Computed values

According to DFT (PBE), the (100) surface of LaCo2B2 (I4/mmm) (7.1 Å film) has a vacuum work function of 3.80 eV.

According to DFT (LDA), 2H-cadmium diiodide has a computed minimum direct band gap of 2.293 eV. As measured, CdI2 (P63mc) has a smallest direct gap of 3.8 eV (at an unstated temperature, by optical reflectivity, on a single crystal).

At the DFT (PBEsol) level, the (110) surface of BeCoNiGe (F-43m) (5.8 Å film) shows a density of states within about 0.2 eV of the Fermi energy of 0.531 states/eV per atom and a maximum local spin moment of 0.000 μB.

According to DFT (PBE), theta-Al2O3 (C2/m) has a lattice constant a of 11.94 Å, a unit-cell parameter b of 2.941 Å, a cell length c of 5.671 Å, a crystallographic density Dx of 3.507 g/cc, an average distance from each atom to its closest neighbor of 1.803 Å and an angle between the a and c axes of the conventional cell of 104.0 °. In experiments on it, a = 11.854, b = 2.904, c = 5.622 Å (neutron powder diffraction, on the paper's own axes) and the density is 3.56 g/cm³ (θ, 293 K).

At the PET-OMat-S (machine-learned potential) level, monoclinic C2N2Nb7Ta (Pm) shows a formation energy from the elements of -0.67 eV atom⁻¹.

At the DFT (PBEsol) level, monoclinic Cd2IP3 (C2/c) shows a formation energy from the elements of -0.28 eV atom⁻¹.

According to WC, tetragonal FeHfTi2 (P4/mmm) (remark: doubtful: it includes the strain energy of another functional's geometry) has a formation energy from the elements of -0.15 eV atom⁻¹.

At the DFT (r2SCAN) level, a (001)-oriented cubic MoSi surface (P213) (4.9 Å thick film) (remark: doubtful: it includes the strain energy of another functional's geometry) shows a γ_surf of 2.15 J m-2.

At the MACE-MPA-0 (machine-learned potential) level, BaSrHgBi2 (Ima2) shows a formation energy from the elements of -0.68 eV atom⁻¹.

According to DFT (PBEsol), orthorhombic NbSi4W (Cmmm) (remark: without LO-TO splitting) has a highest-frequency Γ mode without LO–TO splitting of 401 cm⁻¹.

At the DFT (r2SCAN) level, an O atom occupying a N lattice site (ON) (site 1 of 2) in trigonal NNbTa (P31m) (sublattice concentration 1/9) shows a density of states within about 0.4 eV of the Fermi energy of 0.425 states/eV per atom.

According to PBEsol+U, tetragonal nickelous oxide (P42/mmc) has a computed minimum direct band gap of 1.611 eV. Experimentally, NiO (R-3m) has a band gap of 4.0 eV (powder, O K-edge x-ray emission and absorption).

At the DFT (PBEsol) level, a (100)-oriented tetragonal zirconium(IV) oxide surface (7.2 Å thick film) (remark: doubtful: the cells may differ in a second way, such as a distortion that only some of them made, so their differences needn't come from the stated change) shows an average distance from each atom to its closest neighbor of 2.008 Å, a height difference between the highest and lowest nuclei in the film of 5.670 Å and a separation of the closest pair of atoms of 1.989 Å.

At the DFT (PBE) level, a neutral Zr-on-Os antisite defect (ZrOs) (6-fold site) in hexagonal Os2Zr (P63/mmc) (supercell of 36 atoms, under osmium-rich conditions) shows a ΔEf of 1.89 eV.

According to DFT (PBEsol), Ga3PAsSb (Cm) has a lattice constant a of 13.43 Å, a unit-cell parameter b of 4.057 Å, a cell length c of 5.725 Å, a crystallographic density Dx of 5.139 g/cc, an average distance from each atom to its closest neighbor of 2.421 Å and an angle between the a and c axes of the conventional cell of 115.2 °.

At the DFT (PBEsol) level, tetragonal AlIn2LiP4Sr (P-42m) shows a formation energy from the elements of -0.45 eV atom⁻¹.

According to PBE+D3(BJ), a 2D slab of GePbS3 has an E_vac − E_CBM of 3.48 eV.

According to DFT (PBEsol), a (11-20)-oriented rhombohedral copper indium oxide surface (R3m) (3.4 Å thick film) has an ionization energy of 5.17 eV.

According to HSE06@PBE, a (110)-oriented zincblende gallium mononitride surface (11.3 Å thick film) has a computed energy gap of 2.59 eV. Experimentally, bulk GaN (cubic, F-43m) has a band gap of 3.3 eV.

At the DFT (PBE) level, an O atom occupying a N lattice site (ON) (site 1 of 2) in β-trigermanium tetranitride (sublattice concentration 1/16) shows a lattice constant a of 8.165 Å, a cell length c of 3.136 Å, a ⟨d⟩ from the doped site to its 3 NNs of 1.936 Å and a ΔV_atom/V_atom of 1.940 %.

According to DFT (PBE), a (11-20)-oriented hexagonal CSTl2V surface (P-6m2) (6.9 Å thick film) has a vacuum work function of 3.41 eV.

According to r²SCAN+rVV10, a sheet of 1T-PtSe2 (P-3m1) (1 layer) (remark: doubtful: it includes the strain energy of another functional's geometry) has a formation energy from the elements of -0.36 eV atom⁻¹.

According to DFT (r2SCAN), a (100) slab of zhangpeishanite (BaClF) (10.9 Å thick film) has an E_vac − E_CBM of 0.66 eV.

At the DFT (PBEsol) level, a (010)-oriented orthorhombic GeSiTi2 surface (Cmmm) (8.6 Å thick film) shows a vacuum work function of 3.77 eV.